ilmenite-type CuVO3 in R-3
functional: r²SCAN
clamped-ion dielectric permittivity ε(∞): 17.60
lowest optical phonon frequency at Γ: 122 cm-1
highest Γ-point phonon frequency including LO–TO splitting: 711 cm-1
mean polar phonon frequency: 257 cm-1

beta-copper iodide in P-3m1
functional: r2SCAN+rVV10
volume per atom: 26.3 A^3/atom
measured: CuI (F-43m): volume = 27.74 Å³/atom (diffraction)

hexagonal CaAl2P2 in P6_3/mmc
functional: DD-RSH-CAM
calculated DD-RSH-CAM E_g(min. direct) − E_g(fundamental): 1.60 eV

hexagonal AgAl4 in P6_3/mmc
functional: r2SCAN+rVV10
magnetic moment: 0.00 Bohr magnetons per atom

monoclinic RbTaOCl4 in P2/c
functional: r2SCAN+rVV10
magnetic moment: 0.00 Bohr magnetons per atom

hexagonal KNbO2 in P6_3/mmc
functional: HSE06
calculated minimum direct band gap: 2.25 eV

beta-K2SO4-type dicesium zinc tetrachloride
functional: r2SCAN+rVV10
magnetic moment: 0.00 Bohr magnetons per atom

rhombohedral Zn3WO6 in R3
functional: HSE06
magnetic moment: 0.00 Bohr magnetons per atom

KInO2 in P63/mmc, carriers: electrons
functional: PBEsol, with HSE06's band energies
conduction-band density-of-states mass from the HSE06 band structure: 0.33 m0

monoclinic Cs2NaSc3Hf2S10 in Cm
functional: HSE06
calculated E_g: 2.59 eV

Suzuki phase Li6MgBr8
functional: r²SCAN
frequency of the highest optical mode at q = 0 neglecting LO–TO splitting: 356 cm-1
wavenumber of the most intense infrared absorption band: 158 cm-1
fraction of the total IR intensity in the strongest line: 80 %
integrated intensity of the strongest infrared band: 3778 km/mol per formula unit
volume-normalized sum of all IR mode intensities: 14.25 km/mol per Å³

triclinic GaBr2O4(ClO2) in P1
functional: r2SCAN, of the electrons alone, at long wavelengths
index of refraction (n): 1.710
Δn: 0.364

tetragonal Na13C4F12 in P4/mmm
functional: r²SCAN
formation energy: -2.31 eV atom⁻¹

tetragonal ZnBeSe2 in I-42d
functional: a calculation of effective masses (r2SCAN on HSE06's structure, without spin-orbit coupling)
m_h* along the lightest direction: 0.65 m0
hole effective mass in the heaviest direction: 0.66 m0
energy separation between the highest and second-highest valence bands at the VBM k-point: 0.03 eV
minimum energy separation to the next conduction band for states near the CBM: 0.02 eV
minimum VB1–VB2 splitting over states near the VBM: 0.00 eV

tetragonal PdPtBe in P4/mmm
functional: r²SCAN
remark: the magnetic order is undecided
magnetic moment: 0.04 Bohr magnetons per atom

hexagonal CaAuBi in P6_3mc
functional: r2SCAN+rVV10
formation energy: -0.76 eV atom⁻¹